Al1 Sn1 V6 (space group P3) was studied in HSE06, where its electronic DOS in a window of about ±0.4 eV centered on the Fermi energy equals 0.816 states/eV per atom.

B1 Ni2 Pd4 Ti2 (space group I4/mmm) was studied in HSE06 (remark: doubtful), where its average volume per atom equals 13.5 Å^3/atom.

Within HSE06@PBE, ordered Mg0.5Zn0.5O (space group R-3m) is found to have a theoretical bandgap energy of 4.49 eV. Measurements on Mg0.5Zn0.5O (alloy) find a band gap of 4.5 eV (film).

Within v2-sregTM, Br6 Rb2 U1 (space group Fm-3m) (biaxially strained by +4.5% in the (001) plane) is found to have a theoretical bandgap energy of 0.38 eV.

Within LDA, Ca1 H2 Se2 (space group P-3m1) is found to have a theoretical E_g (direct) of 2.875 eV.

Within r2SCAN, Ge2 Hf2 Pd4 Si2 Zr1 (space group Immm) is found to have a bulk elastic modulus of 172 GPa.

Co1 Ru7 (space group Fm-3m) was studied in SevenNet-l3i5 (machine-learned potential), where its enthalpy of formation equals 0.13 eV atom⁻¹.

As1 Sb1 (space group P63mc) was studied in MACE-MPA-0 (machine-learned potential) (remark: doubtful: it includes the strain energy of another functional's geometry), where its relative energy vs. the C2/m polymorph equals 137.5 meV atom⁻¹.

Ag1 Al2 Te4 (space group P-42m) was studied in PBEsol, where its electronic DOS in a window of about ±0.2 eV centered on the Fermi energy equals 0.449 states/eV per atom, its Voigt–Reuss–Hill shear modulus equals 11.83 GPa, its E_VRH equals 31.70 GPa, its C11 equals 47.39 GPa, its C12 equals 34.57 GPa and its C13 equals 22.13 GPa.

Within PBEsol, C12H36Br2P4Tc (space group I-42m) is found to have an electronic DOS in a window of about ±0.4 eV centered on the Fermi energy of 0.059 states/eV per atom, a spin polarisation of the electronic states near the Fermi level of -72.34 % and a maximum local spin moment of 0.896 μ_B.

Within PBEsol, alpha-UO3 (space group P-3m1) is found to have an average volume per atom of 12.6 Å^3/atom. In experiments on UO3 (Pm-3m), the volume is 17.82 Å³/atom (diffraction).

Within PBEsol, Fe5 Ga6 Mn1 (space group Immm) (remark: not the ground state) is found to have a magnetic moment of 0.89 μB per atom.